compound; symmetry; system; theory; remark; resistivity at 300 K [μΩ cm]; expt.
Ti2CoAl8; P4/mmm, No. 123; -; DFT-PBEsol; -; 18.2; -
Ni2In2SnSb; P-4m2, No. 115; in the unit cell of Au2In2SnSb; DFT-PBEsol; -; 47.8; -
CaCu2SiP; I4mm; -; DFT-r2SCAN; -; 10.8; -
ZrHfGa6; P4/mmm; -; DFT-r2SCAN; -; 13.6; -
TaNb2N3; P63/mmc, No. 194; -; DFT-r2SCAN; -; 23.1; -
NbPt2Al; P4/mmm, No. 123; -; DFT-PBEsol; -; 21.1; -
W2RhC; P63/mmc, No. 194; -; DFT-r2SCAN; -; 26.0; -
HfTaCSb; P63mc; -; DFT-r2SCAN; -; 17.3; -
MgScAgNi; F-43m, No. 216; -; DFT-r2SCAN; -; 13.1; -
V2NAs; P63/mmc, No. 194; -; DFT-r2SCAN; -; 61.7; -
TaAuPtNi; I-4m2, No. 119; -; DFT-PBEsol; -; 44.5; -
Heusler MgNi2In; -; -; DFT-r2SCAN; -; 6.5; -
AlB2-type TiB2; P6/mmm; -; DFT-PBEsol; -; 6.4; resistivity = 6.4 μΩ cm (single crystal, 298 K)
LaPt2Al3; P6/mmm; -; DFT-PBEsol; -; 25.9; -
Y2Pt3Cu; R-3m, No. 166; in the unit cell of Y2Ru3Cu; DFT-PBEsol; -; 31.5; -
MoP2 (molybdenum diphosphide); Cmc21, No. 36; [001], [010] shear strain component = +6.75%; DFT-PBEsol; doubtful; 39.9; unstrained MoP2 (orthorhombic Cmc21): resistivity = 25.78 μΩ cm (single crystal, 300 K, four-probe resistivity)
Mo2Ru3Al2Rh; Amm2, No. 38; -; DFT-PBEsol; -; 39.4; -
Y2ScAl6; P6/mmm, No. 191; -; DFT-PBEsol; -; 18.5; -
Ru7Ir; P-6m2, No. 187; -; DFT-PBEsol; -; 7.2; -
Pt; Fm-3m; +1% biaxial strain in the (110) plane; DFT-r2SCAN; -; 10.6; unstrained Pt (face-centered cubic, Fm-3m): resistivity = 10.6 μΩ cm
Ti2HfCN2; Imm2; on the lattice of Ti2NbCN2; DFT-r2SCAN; -; 15.0; -
Mg3PtAl3Ge2; P-62m; -; DFT-r2SCAN; -; 12.9; -
Ta2CuAl5; P4/mmm, No. 123; in the unit cell of Mo2CuAl5; DFT-r2SCAN; -; 59.2; -
Zr2AlC; P63/mmc; on the lattice of Ta2AlC; DFT-PBEsol; -; 42.4; -
La2AgZn3; Cm, No. 8; -; DFT-PBEsol; -; 76.7; -
SrZnSi3; I4mm; -; DFT-PBEsol; -; 15.7; -
BaCu2AsP; I4mm, No. 107; in the unit cell of BaRh2AsP; DFT-r2SCAN; -; 29.5; -
NbVW2; F-43m, No. 216; -; DFT-r2SCAN; -; 8.0; -
LaYMo2B2N2; P4mm, No. 99; -; DFT-r2SCAN; -; 14.9; -
PdNiGe; P4/nmm, No. 129; -; DFT-PBEsol; -; 11.9; -
Ta2SiC; P63/mmc, No. 194; in the unit cell of Ta2GaC; DFT-r2SCAN; -; 25.6; -
trigonal BaSi2; P-3m1; -2.25% biaxial strain in the (11-20) plane; DFT-PBEsol; doubtful: two programs disagree under PBEsol; 27.7; -